Calculated properties

NbMn3P4O16 (Pm) was studied in PBE+U, where its average volume per atom equals 13.1 Å^3/atom.

Ga2TeSe (P3m1) (P3m1 order with 33% unlike pairs) was studied in HSE06@PBE, where its computed VBM–CBM gap equals 0.55 eV. Experiment gives GaTe0.5Se0.5 (alloy, monoclinic, C2/m) a band gap of 1.8 eV (nanostructure, photoluminescence).